First-principles data

monoclinic HfSi2CGe2 (space group No. 8) by DFT-PBE -> cell volume per atom 18 A^3/atom
tetragonal Y2O3 (space group No. 114) by MACE-MPA-0 (machine-learned potential) -> ΔHf -3.5 eV/atom; vs measured: Y2O3 (cubic, Ia-3): formation enthalpy -1905 kJ/mol (298 K)
Nb3WO8 (space group Cmmm) by DFT-r2SCAN -> longest Nb bond length in the first coordination shell 2.101 Å
Ce2YLuO6 (space group P3m1) by SevenNet-l3i5 (machine-learned potential) -> ΔHf -3.4 eV/atom
rhombohedral InGaZnO4 (space group No. 160), (0001) plane strained biaxially by +2.4% by vdW-DF-cx -> total energy per atom referenced to zero strain 10.01 meV per atom, average of the two in-plane principal stresses (tension taken as positive) 5.276 GPa
CSiO4 (space group F-43m) by MACE-MPA-0 (machine-learned potential) -> G_VRH 70.67 GPa, E_VRH 187.9 GPa, elastic stiffness c11 237.3 GPa, elastic stiffness c12 156.9 GPa, elastic stiffness c44 103.1 GPa, ν (Hill average) 0.330
rhombohedral GeBi2Te4 (space group No. 160) by optB88-vdW -> cell volume per atom 35 A^3/atom; vs measured: GeBi2Te4 (R-3m): volume 29.61 Å³/atom (diffraction)
monoclinic CrSe2O6 (space group No. 14) by DFT-PBE -> mean distance between the chromium site and the 6 closest atoms 1.923 Å
tetragonal CsBrF (space group No. 139) by WC -> theoretical lowest direct band-gap energy E_dir 2.653 eV
trigonal MgCd5S3Se3 (space group No. 156) by DFT-PBEsol -> cell volume per atom 26 A^3/atom
tetragonal Sr2NiTeO6 (space group No. 87), under uniaxial strain of -1% in the [001] direction by DFT-r2SCAN (remark: not the ground state) -> theoretical electronic band gap 1.8 eV; vs measured: Sr2NiTeO6 (C2/m): optical gap 3.97 eV (at room temperature, by diffuse reflectance, on a powder)
Pt2SiGe (space group Pmc21) by SevenNet-0 (machine-learned potential) -> ΔHf -0.6 eV/atom
trigonal PbZnO2 (space group No. 156), under 0.5 GPa by GLLB-SC -> theoretical lowest direct band-gap energy E_dir 2.636 eV
rhombohedral NiBr2 (space group No. 166) by rev-vdW-DF2 (remark: without LO-TO splitting) -> highest-frequency Γ mode without LO–TO splitting 202 cm⁻¹
rhombohedral BaMnO3 (space group No. 160), (0001) plane strained biaxially by +1.5% by DFT-HSE06 -> highest spin magnetic moment among all atomic sites 2.935 μ_B; vs measured: unstrained BaMnO3 (hexagonal, P63/mmc): ordered moment 3 μB (for Mn, 1.8 K)
orthorhombic ordered InP0.5As0.5 (space group No. 31) by PBEsol+D3(BJ) -> ΔHf -0.1 eV/atom
WMoTe4 (space group P-6m2) by rev-vdW-DF2 (remark: doubtful) -> hole conductivity effective mass (directional harmonic mean) 1.283 m0
GaBiO3 (space group R-3c) by MACE-MPA-0 (machine-learned potential) (remark: without LO-TO splitting) -> highest-frequency Γ mode without LO–TO splitting 631 cm⁻¹
trigonal In2Ga6Te3Se5 (space group No. 156), under 0.5 GPa by HSE06@PBE -> theoretical lowest direct band-gap energy E_dir 1.029 eV
monoclinic ordered InP0.75As0.25 (space group No. 8), (001) plane strained biaxially by +1% by rSCAN -> hole conductivity effective mass (directional harmonic mean) 0.149 m0, total energy per atom referenced to zero strain 1.768 meV per atom, average of the two in-plane principal stresses (tension taken as positive) 1.074 GPa
monoclinic Cd3Zn2S3Se2 (space group No. 8) by DFT-PBEsol -> ΔHf -0.6 eV/atom
cubic LiPd2Pb (space group No. 225) by DFT-r2SCAN -> cell volume per atom 17 A^3/atom; vs measured: volume 16.26 Å³/atom (diffraction)
orthorhombic AlBN2 (space group No. 26), under uniaxial strain of +2% in the [100] direction by GW (G0W0@PBE) -> theoretical electronic band gap 5.7 eV
3R-MoSe2 (space group No. 160), (0001) plane strained biaxially by +0.75% by GFN1-xTB (tight binding) (remark: doubtful: it relaxed to a cell whose proportions differ from the given one's by over 8%) -> cell volume per atom 20 A^3/atom
cubic NiO (space group No. 225), (110) plane strained biaxially by -0.8% by MACE-MPA-0 (machine-learned potential) (remark: not the ground state) -> total energy per atom referenced to zero strain 1.494 meV per atom, average of the two in-plane principal stresses (tension taken as positive) -3.131 GPa
tetragonal HfNbC2 (space group No. 123) by DFT-PBE -> DOS near EF (about ±0.4 eV) 0.302 states/eV per atom
orthorhombic Co3Ni5B4 (space group No. 38), under 2 GPa by DFT-PBE -> longest Ni bond length in the first coordination shell 2.705 Å, volume change -0.760 %
rhombohedral LaAlH6 (space group No. 166), (0001) plane strained biaxially by -0.5% by DFT-PBEsol -> total energy per atom referenced to zero strain 0.323 meV per atom, average of the two in-plane principal stresses (tension taken as positive) -0.864 GPa
orthorhombic NbRe3 (space group No. 65) by DFT-PBEsol -> ΔHf 0.1 eV/atom
trigonal Lu2ScGa9 (space group No. 164) by DFT-PBEsol (remark: doubtful) -> DOS near EF (about ±0.4 eV) 0.401 states/eV per atom
luzonite Ga3AlAs4 (space group P-43m), +2.4% biaxial strain in the (001) plane by mBJ -> hole conductivity effective mass (directional harmonic mean) 0.191 m0
orthorhombic W2MoVS8 (space group No. 25), under uniaxial strain of +2% in the [001] direction by PBE+D3(BJ) -> cell volume per atom 17 A^3/atom